Calculated properties

Compound; Symmetry; System; Method; Remark; Result; measured
AlCuRuZr; F-43m; -; GGA-PBEsol; -; "elastic constant C44 68.24 GPa; polycrystalline Poisson's ratio ν (Hill average) 0.374; polycrystalline longitudinal sound velocity 5.464 km s⁻¹; aggregate shear-wave velocity VS 2.451 km s⁻¹; elastic Debye temperature θD 333.1 K"; -
C12H4N4S3; Pna21; -; rVV10; doubtful: the cell isn't fully relaxed; cell volume per atom 12 Å^3/atom; volume 12.41 Å³/atom (173 K, diffraction)
Pb7Se5Te2; R3m; -; GGA-PBEsol; -; conduction-band effective mass 0.34 m₀; -
MgAl2SnO6; P-3m1; -; rev-vdW-DF2; -; "reflectivity at 589 nm 9.303 %; RI at 589 nm 1.868; extinction coefficient k at 589 nm 0.112; RI at 193 nm 2.122; extinction coefficient k at 193 nm 0.334"; -
C4H12Br6O4Ta2; P-1; ε_biax = -3% in the (001) plane; r2SCAN+D3(BJ); doubtful; conduction-band effective mass 5.60 m₀; -
Ta3B4; Immm; -; PET-OMat-S (machine-learned potential); -; cell volume per atom 10 Å^3/atom; volume 10.30 Å³/atom (diffraction)
Mg2TiCd; P4/mmm; -; SG4; -; wavenumber of the lowest-lying optical phonon at the Brillouin zone centre (negative if imaginary) 144.6 1/cm; -
Zn2BaAs2; P-3m1; -; r²SCAN; -; cell volume per atom 24 Å^3/atom; Zn2BaAs2 (Pnma): volume 23.19 Å³/atom (diffraction)
MnFe2PtNi4; P4/mmm; -; MACE-MPA-0 (machine-learned potential); -; "elastic constant C44 124.7 GPa; polycrystalline Poisson's ratio ν (Hill average) 0.297; polycrystalline longitudinal sound velocity 5.391 km s⁻¹; aggregate shear-wave velocity VS 2.895 km s⁻¹; elastic Debye temperature θD 419.4 K"; -
W2HfSi2C5; R3m; -; PET-OMAD-S (machine-learned potential); -; ΔEf 0.2 eV/atom; -
WNb2TaC4; R3m; R3m site ordering, fraction of unlike pairs = 20%; r²SCAN; -; density of states N(E) averaged over approximately EF ± 0.4 eV 0.355 states/eV per atom; -
Ir3Pd3PtFe; Pmm2; ++− spin pattern; TM; -; magnetic moment 0.2 μ_B/atom; -
GeFBr; P21/m; -; r2SCAN+rVV10; doubtful; conduction-band effective mass 0.36 m₀; -
CoFe5MnGe; P2/m; P2/m site ordering, fraction of unlike pairs = 29%; r²SCAN; -; magnetic moment 2.2 μ_B/atom; -
tetragonal TiBaO3; P4mm; -; HSE; doubtful: it includes the strain energy of another functional's geometry; ΔEf -3.3 eV/atom; formation enthalpy -1659.8 kJ/mol (298 K)
ordered InP0.5Sb0.5; P-4m2; pressurized to 4.5 GPa; MACE-MPA-0 (machine-learned potential); -; cell volume per atom 23 Å^3/atom; -